Calculations on HfZrN2O (space group I4mm) with PBEsol yield a lowest optical phonon at the zone centre (negative if imaginary) of 167.2 cm⁻¹.
Calculations on AgSn2 (space group Fm-3m) with PBEsol+D3(BJ) yield a volume of 23.8 Å³ per atom.
With PBEsol, we obtain for MnGeF6 (space group P-1) a net moment of 0.00 μB per atom.
Calculations on 1T-NbSe2 (space group P-3m1) (+5.4% shear strain between [11-20] and [0001]) with rVV10 yield a mean distance to the nearest neighbour of 2.634 Å, a shortest distance from Se to its first shell of neighbours of 2.634 Å and a longest distance from Se to its first shell of neighbours of 2.644 Å.
Calculations on BAlAs2 (space group Pmm2) (+1.5% biaxial strain in the (001) plane) with PBEsol yield a lowest optical phonon at the zone centre (negative if imaginary) of 68.32 cm⁻¹.
Calculations on Sc2In2AlN5 (space group R3m) with PBEsol yield a lowest optical phonon at the zone centre (negative if imaginary) of 83.83 cm⁻¹, a mean electronic relative permittivity of 8.580, a long-wavelength refractive index (mean over directions) of 2.929 and a birefringence (extraordinary less ordinary index) of -0.029.
With r2SCAN, we obtain for CuGeP2 (space group I-42d) (ε_biax = +1% in the (001) plane) a lattice constant a of 5.378 Å, a lattice constant c of 10.36 Å, a density of 4.393 g/cm³, a mean distance to the nearest neighbour of 2.279 Å, a shortest distance from Ge to its first shell of neighbours of 2.345 Å and a longest distance from Ge to its first shell of neighbours of 2.345 Å.
Calculations on Rb2TlI3 (space group Immm) (+1.5% biaxial strain parallel to (001), zero out-of-plane strain) with HSE06 yield a mean distance to the nearest neighbour of 3.660 Å, a shortest distance from Tl to its first shell of neighbours of 3.621 Å and a longest distance from Tl to its first shell of neighbours of 3.719 Å.
With LDA, we obtain for GeSnO3 (space group R-3c) a mean electron mass of 1.05 electron masses.
With SevenNet-0 (machine-learned potential), we obtain for Fe3Ir4Ga (space group P4/mmm) (remark: doubtful: it relaxed to a cell whose proportions differ from the given one's by over 8%) a lowest optical phonon at the zone centre (negative if imaginary) of -39.37 cm⁻¹.
Calculations on LiNaO (space group P4/nmm) with SevenNet-l3i5+D3(BJ) (machine-learned potential) yield an energy of formation of -1.32 eV per atom.
With LAK, we obtain for Cu3N (space group Pm-3m) (+1.5% biaxial strain in the (001) plane) an energy relative to the unstrained cell of 3.397 meV/atom and a mean in-plane stress, positive in tension of 2.908 GPa.
With r2SCAN+D3(BJ), we obtain for Mg2SnO4 (magnesium orthostannate) (space group C2/m) (remark: without LO-TO splitting) a top optical phonon of 718 cm⁻¹.
Calculations on HfMoS3Te (space group P3m1) with HSE06+D3(BJ) yield a theoretical band gap of 0.00 eV.
With PET-OMat-S (machine-learned potential), we obtain for FeCr2S4 (iron chromium sulfide) (space group C2/m) (at 6 gigapascals) a lowest optical phonon at the zone centre (negative if imaginary) of 147.9 cm⁻¹.
With r2SCAN, we obtain for L10 AuCu (space group P4/mmm) (+2% uniaxial strain along [110]) a lowest optical phonon at the zone centre (negative if imaginary) of 154.2 cm⁻¹.
With LAK, we obtain for MnPd2Pb (space group Fm-3m) a volume of 18.8 Å³ per atom.
With PBEsol+D3(BJ), we obtain for NaIn3P2Se2 (space group P-4m2) a volume of 26.8 Å³ per atom.
With PBEsol, we obtain for Nb2Mo2CN3 (space group Pm) a resistivity at 300 K of 18.2 μΩ cm.
With PET-MAD-S 1.6 (machine-learned potential), we obtain for Ga5N4Sb (space group R3m) an energy of formation of -0.43 eV per atom.
Calculations on chalcopyrite CuInSe2 (space group I-42d) (+2.4% biaxial strain in the (110) plane) with r2SCAN yield a volume of 25.3 Å³ per atom. When unstrained CuInSe2 (I-42d) is measured, the volume is 24.26 Å³/atom (diffraction).
Calculations on YMnPb (space group P63/mmc) (keeping the ScMnPb lattice) with HSE06 (remark: doubtful) yield a lowest optical phonon at the zone centre (negative if imaginary) of 59.97 cm⁻¹.
With SCAN, we obtain for Mg4Mn4Sn3Ge (space group I4mm) a density of states within about 0.4 eV of the Fermi level of 0.467 states/eV per atom, a spin polarisation near the Fermi level of -32.91 % and a largest spin moment on one atom of 3.820 μB.
Calculations on Mo2C (space group Pnnm) with PBEsol yield an electron-phonon coupling constant λ of 0.637 and an electrons' mean free path at 300 K of 4.289 nm. Measurements on Mo2C (Pbcn) find an electron–phonon coupling constant of 0.51 (polycrystal, by McMillan's formula, inverted McMillan formula).
With PBEsol, we obtain for Cd3HgZn3S7 (space group R3m) a mean electron mass of 0.11 electron masses.
Calculations on W2Si (space group P-3m1) with HSE06 yield a volume of 14.7 Å³ per atom.
Calculations on Na3SeO4F (space group P-43m) with PBEsol (remark: doubtful) yield a hole mass (harmonic mean over directions) of 4.599 m_e.
With r2SCAN+D3(BJ), we obtain for Hf2ZrGeO8 (space group I-4) a static permittivity of 21.9.
Calculations on Al5PSb4 (space group I-4) with SCAN yield a theoretical band gap of 1.43 eV.
With mBEEF, we obtain for Mg2SeTe (space group R3m) a theoretical smallest direct gap of 2.756 eV.
Calculations on rock salt zinc(II) oxide (space group Fm-3m) with PBEsol+D4 yield a theoretical smallest direct gap of 2.423 eV. As measured, ZnO (P63mc) has a band gap of 3.2 eV (300 K).
Calculations on Ba3B2Ti3O12 (space group P-62m) (ε_biax = -0.8% in the (0001) plane) with r2SCAN yield an energy relative to the unstrained cell of 1.461 meV/atom and a mean in-plane stress, positive in tension of -2.332 GPa.